Computed values

compound, symmetry, case, method, remark, energy of formation [eV per atom], experimental value
ordered Mg₀.₂₅Zn₀.₇₅Se, "Pmm2, #25", -, LAK, -, -1.0, -
Li3Ni4O4F3, I4/mmm, -, PBE+U, -, -2.1, -
TiCrB, "P-62m, #189", -, rev-vdW-DF2, doubtful: it includes the strain energy of another functional's geometry, -0.5, -
Zr₄S₅TeSe₂, "Cm, #8", -, DFT (PBE), doubtful: it includes the strain energy of another functional's geometry, -1.4, -
CaYPS, P4/mmm, -, r2SCAN meta-GGA, -, -2.1, -
Mn₂AuIn, "P4/mmm, #123", -, PET-OMat-S (machine-learned potential), -, 0.1, -
TiAl, "P-6m2, #187", -, DFT (PBEsol), -, -0.3, TiAl (P4/mmm): formation enthalpy = -72.7 kJ/mol
SnCd4S4Se, I-4m2, -, PET-OMAD-S (machine-learned potential), -, -0.5, -
InGa₃N₃As, "Amm2, #38", -, MACE-MPA-0 (machine-learned potential), -, -0.2, -
Ga₄AlAs₂Sb₃, "R3m, #160", -, DFT (PBE), -, -0.2, -
Hg₄SSeTe₂, "P3m1, #156", -, DFT (PBE), -, -0.1, -
Hg₃SSeTe, "P3m1, #156", -, DFT (PBEsol), -, -0.2, -
MoSeTe, "Imm2, #44", Imm2 order with 65% unlike pairs, rev-vdW-DF2, -, -0.5, -
Sc₂Hf₃C₄O, "R3m, #160", -, MACE-MPA-0 (machine-learned potential), -, -1.3, -
Ta₂Mo₂SeTe₇, "Pm, #6", -, optB88-vdW, doubtful: it includes the strain energy of another functional's geometry, -0.3, -
In₂GaSb₃, "Imm2, #44", -, DFT (PBE), doubtful: it includes the strain energy of another functional's geometry, -0.1, -